{"compound": "rhombohedral LaDyAl2O6 (lanthanum dysprosium aluminum oxide)", "space_group": "R32, rhombohedral", "method": "HSE", "maximum atom-resolved spin moment [μ_B]": 4.917}
{"compound": "YSc2In2N5", "space_group": "R3m", "system": "-1.5% biaxial strain in the (0001) plane", "method": "GGA-PBE", "electron effective mass m* [m_0]": 0.54}
{"compound": "trigonal Ba2SbNbSe6", "space_group": "P-3m1, trigonal", "method": "GGA-PBEsol", "formation energy from the elements [eV/atom]": -1.05}
{"compound": "tetragonal Ge3C", "space_group": "P-4m2, tetragonal", "system": "(110) plane strained biaxially by -2.4%", "method": "GGA-PBEsol", "remark": "doubtful", "elastic strain energy [meV/atom]": 12.82}
{"compound": "trigonal Bi4P2Te5Se", "space_group": "P3m1, trigonal", "system": "(10-10) plane strained biaxially by -1%", "method": "MACE-MPA-0 (machine-learned potential)", "elastic strain energy [meV/atom]": 0.650, "average in-plane normal stress (+ tensile, − compressive) [GPa]": -0.357}
{"compound": "orthorhombic CsPbBr3", "space_group": "Pnma", "method": "PET-MAD-S 1.6 (machine-learned potential)", "mean atomic volume [Å³/atom]": 38.5, "observed": "volume 39.66 Å³/atom (293 K, diffraction)"}
{"compound": "trigonal Bi4SeS", "space_group": "P3m1, trigonal", "method": "LDA", "theoretical bandgap energy [eV]": 0.00}
{"compound": "tetragonal W-Ir compound WIr", "space_group": "P4/mmm, tetragonal", "method": "GGA-PBE", "remark": "without LO-TO splitting", "highest Γ-point phonon frequency [cm⁻¹]": 149}
{"compound": "orthorhombic WMo2VS8 (tungsten molybdenum vanadium sulfide)", "space_group": "Pmm2, orthorhombic", "system": "(100) plane strained biaxially by -1.5%", "method": "GFN1-xTB (tight binding)", "electronic density of states near the Fermi level (within about 0.4 eV) [states/eV per atom]": 0.434, "elastic strain energy [meV/atom]": 2.909, "average in-plane normal stress (+ tensile, − compressive) [GPa]": -1.964}
{"compound": "Sc2TaNbO8", "space_group": "P1", "method": "GGA-PBEsol", "mean atomic volume [Å³/atom]": 11.7}
{"compound": "rhombohedral Mo-Cu-Al compound MoCuAl10", "space_group": "R-3, rhombohedral", "method": "r²SCAN", "lattice parameter along the a axis [Å]": 4.887, "cell parameter along the c axis [Å]": 26.48, "mass density [g/cm^3]": 3.906, "mean nearest-neighbour distance [Å]": 2.721}
{"compound": "tetragonal In2GaAs3 (indium gallium arsenide)", "space_group": "I-4m2, tetragonal", "method": "MACE-MPA-0 (machine-learned potential)", "lowest zone-centre optic mode frequency (negative when imaginary) [cm⁻¹]": 55.66}
{"compound": "NiI2 (nickelous iodide)", "system": "two-dimensional (2D) nanosheet", "method": "revPBE", "net spin moment [μB/atom]": 0.67}
{"compound": "hexagonal K2Be2AsSb", "space_group": "P-6m2, hexagonal", "method": "GGA-PBEsol", "remark": "without LO-TO splitting", "highest Γ-point phonon frequency [cm⁻¹]": 586}
{"compound": "rhombohedral V3CN2", "space_group": "R32, rhombohedral", "method": "MACE-MPA-0 (machine-learned potential)", "C44 [GPa]": 93.81}
{"compound": "rhombohedral Sn3Ge3As8", "space_group": "R-3m, rhombohedral", "system": "at 1 GPa", "method": "r²SCAN+D3(BJ)-ATM", "electronic density of states near the Fermi level (within about 0.4 eV) [states/eV per atom]": 0.492}